Calculated properties

ordered Ge3Sn0.5Si1.5C3 in Pm, +1% biaxial strain in the (001) plane by HSE06 => V/N 14 Å³/atom
Pd5AuIn4 in P4/mmm, +3% biaxial strain in the (100) plane by MACE-MPA-0 (machine-learned potential) => V/N 18 Å³/atom
YLuH2O2S2 in Pm by SCAN => V/N 15 Å³/atom
AuSbTe2 in Cmmm by PET-MAD-S 1.6 (machine-learned potential) => V/N 27 Å³/atom
osmium tetrachloride in Cmmm, -1% biaxial strain in the (001) plane by BEEF-vdW => V/N 26 Å³/atom
bismuth phosphate in Cmcm by PBEsol => V/N 14 Å³/atom [lab value: BiPO4 (P21/m): volume = 13.44 Å³/atom (diffraction)]
Mn2FeIn3 in P4/mmm by PBEsol => V/N 16 Å³/atom
6R-tantalum diselenide by HSE06+D3(BJ) => V/N 20 Å³/atom [lab value: TaSe2 (P63/mmc): volume = 21.75 Å³/atom (diffraction)]
ordered Sn2PbS0.5Te2.5 in P3m1, -1.5% uniaxial strain along [11-20] by MACE-MPA-0 (machine-learned potential) => V/N 32 Å³/atom
ordered Ge6.5Si0.5C in Cm by r2SCAN+D3(BJ)-ATM => V/N 19 Å³/atom
Mg6LaSc in P4/mmm by WC => V/N 24 Å³/atom
Li7TaO6 in R3, -0.5% biaxial strain in the (10-10) plane by PET-MAD-S 1.6+D3(BJ) (machine-learned potential) => V/N 9 Å³/atom
InGa3Al3P7 in R3m by GFN1-xTB (tight binding) => V/N 22 Å³/atom
CdMoIr2 in P4/mmm by HSE06 => V/N 16 Å³/atom
hexagonal diamond silicon in P6_3/mmc by CHGNet 0.3.0 (machine-learned potential) => V/N 20 Å³/atom [lab value: Si (Fd-3m): volume = 20.02 Å³/atom (diffraction)]
C8H9NS in P-1 by rVV10 => V/N 10 Å³/atom